Computed values

Calculations on Br substituting for S in Sb2SSeTe (P-1) (1 in 6) with DFT (PBEsol) yield an energy of substitution of -0.11 eV.
With PBEsol+D3(BJ), we obtain for a two-dimensional (2D) nanosheet of Sn2GeSe6 (C2/m, no. 12) (2 layers thick) an electron affinity (EA) of 5.58 eV.
Calculations on a (010)-oriented surface of PdNiSi2 (Pmc2_1, no. 26) (slab thickness = 17.8 Å) with DFT (PBEsol) (remark: doubtful: it includes the strain energy of another functional's geometry) yield a specific surface energy of 2.12 J m-2.
Experiment gives BiI3 (R-3) a smallest direct gap of 1.96 eV (single crystal, spectroscopic ellipsometry). Calculations on rhombohedral bismuth triiodide with hybrid DFT (HSE06) yield a computed Eg (direct) of 3.036 eV.
With DFT (r2SCAN), we obtain for a (100)-oriented surface of D022 VNi3 (slab thickness = 5.3 Å) a near-Fermi-level density of states (DOS, window half-width ≈ 0.2 eV) of 1.361 states/eV per atom.
Calculations on a (001)-oriented surface of NaCl-type holmium bismuthide (slab thickness = 6.3 Å) with DFT (PBEsol) (remark: doubtful) yield a near-Fermi-level density of states (DOS, window half-width ≈ 0.2 eV) of 2.962 states/eV per atom and a near-EF spin polarization of -84.99 %.
With DFT (PBEsol), we obtain for a neutral Ni antisite on the Sc site (NiSc) in cubic Laves phase ScNi2 (24-site supercell) a mean outward displacement of first-shell atoms from the defect site of -0.055 Å and a maximum host-atom displacement of 0.249 Å.
With DFT (PBE), we obtain for a (10-10)-oriented surface of Ba3Al3SiGe2 (R32, no. 155) (slab thickness = 6.6 Å) a specific surface energy of 0.72 J m-2.
In experiments on Al (fcc, Fm-3m), the mean surface energy is 1.1 J/m². With DFT (PBEsol), we obtain for a (110)-oriented surface of aluminum (slab thickness = 8.5 Å) a specific surface energy of 1.19 J m-2.
Calculations on a (010)-oriented surface of IrNiGe2 (P2_1/m, no. 11) (slab thickness = 3.6 Å) with DFT (PBEsol) yield a specific surface energy of 1.38 J m-2.
With DFT (PBE), we obtain for a Cu substitutional on Ni (CuNi) in CoNiC2O6 (R-3, no. 148) (1/4 substitution) a unit-cell parameter a of 4.666 Å, a cell length c of 14.99 Å, an average distance from the dopant site to its 6 nearest neighbors of 2.159 Å and a relative change in volume per atom of 0.476 %.
Calculations on In3GaS6 (R3) with DFT (r2SCAN) (remark: doubtful: it includes the strain energy of another functional's geometry) yield a ΔEf of -0.73 eV atom⁻¹.
Calculations on a (100)-oriented surface of Ag2CuSn (Pmmn, no. 59) (slab thickness = 9.4 Å) with PET-OMat-S (machine-learned potential) yield a specific surface energy of 0.65 J m-2.
With DFT (PBEsol), we obtain for a (11-20)-oriented surface of AgCrSeTe (R3m, no. 160) (slab thickness = 4.3 Å) a specific surface energy of 0.28 J m-2.
Calculations on a (001)-oriented surface of ordered Zr0.5Ti0.5O2 (C2/m, no. 12) (slab thickness = 14.5 Å) with DFT (PBE) (remark: doubtful: it includes the strain energy of another functional's geometry) yield a specific surface energy of 0.73 J m-2.
Calculations on a (11-20)-oriented surface of Pd2BiSb (P-6m2, no. 187) (slab thickness = 8.4 Å) with DFT (PBE) yield a near-Fermi-level density of states (DOS, window half-width ≈ 0.2 eV) of 0.492 states/eV per atom.
Calculations on Ga3P2As (Cm, no. 8) with DFT (LDA) (remark: doubtful: it includes the strain energy of another functional's geometry) yield a ΔEf of -0.36 eV atom⁻¹.
Calculations on a (110)-oriented surface of chalcopyrite-type zinc germanium phosphide (slab thickness = 3.8 Å) with DFT (PBE) yield an ionization potential of 5.66 eV.
With DFT (PBE), we obtain for a (111)-oriented surface of Ti3Sn (Pm-3m, no. 221) (slab thickness = 7.2 Å) a near-Fermi-level density of states (DOS, window half-width ≈ 0.2 eV) of 1.711 states/eV per atom.
With PET-OMat-S (machine-learned potential), we obtain for MoGeSi (Pmn2_1, no. 31) (remark: without LO-TO splitting) a maximum zone-center phonon frequency (no LO-TO splitting) of 385 cm⁻¹.
With DFT (PBE), we obtain for a (001)-oriented surface of orthorhombic sodium tantalate (Pnma, no. 62) (slab thickness = 11.1 Å) an electron affinity (EA) of 3.27 eV.
Calculations on a (11-20)-oriented surface of ordered Ba0.5Sr0.5O (R-3m, no. 166) (slab thickness = 5.7 Å) with DFT (r2SCAN) yield a specific surface energy of 1.22 J m-2.
With vdW-DF-cx, we obtain for a neutral Cu vacancy (VCu) (site 3 of 3) in SrHfCu10 (P6/mmm, no. 191) (36-site supercell) (remark: doubtful) a total spin moment per cell of 0.098 μB and a max. atomic spin moment ms of 0.013 μB.
With MACE-MPA-0 (machine-learned potential), we obtain for Li16Nb2P8O (R-3, no. 148) a ΔEf of -0.83 eV atom⁻¹.
With HSE06@PBE, we obtain for RbLaF4 (R-3m, no. 166) (remark: doubtful: the result may have an error that comes from the set-up or the analysis) a computed Eg (direct) of 10.91 eV.
When SiO2 (phase not stated) is measured, the mean surface energy is 0.287 J/m² (surface free energy in vacuo). Calculations on a (101)-oriented surface of stishovite (silica) (slab thickness = 4.5 Å) with SevenNet-0 (machine-learned potential) yield a specific surface energy of 0.61 J m-2.
Calculations on a (10-10) surface slab of titanium (thickness ≈ 14 Å, Nb substituted for the outermost Ti) with DFT (PBE) yield a work function Φ of 3.80 eV.
With DFT (PBEsol), we obtain for a Ga substitutional on Hg (GaHg) in ordered Cd0.5Hg0.5Te (P3m1, no. 156) (1/9 substitution) a computed occupied-unoccupied gap of 0.000 eV.
With DFT (LDA), we obtain for a (11-20)-oriented surface of ordered In0.6Ga0.4P0.4As0.6 (R3m, no. 160) (slab thickness = 4.1 Å) an ionization potential of 5.42 eV.
With DFT (r2SCAN), we obtain for a neutral Si antisite on the Ge site (SiGe) (site 3 of 5) in ordered Sn0.1Si0.4Ge0.5 (Cm, no. 8) (30-atom simulation cell, with respect to the elemental phases) a formation enthalpy of 0.01 eV.
Calculations on NaLiHg (P-6m2) with LAK yield a near-Fermi-level density of states (DOS, window half-width ≈ 0.4 eV) of 0.461 states/eV per atom.
With DFT (PBE), we obtain for Hg4TeSe3 (P-43m) a frequency of the highest optical mode at Γ in the computed cell of 147.9 cm⁻¹ and an enthalpy of mixing ΔH_mix from the F-43m end members HgTe and HgSe of 7.810 meV/atom.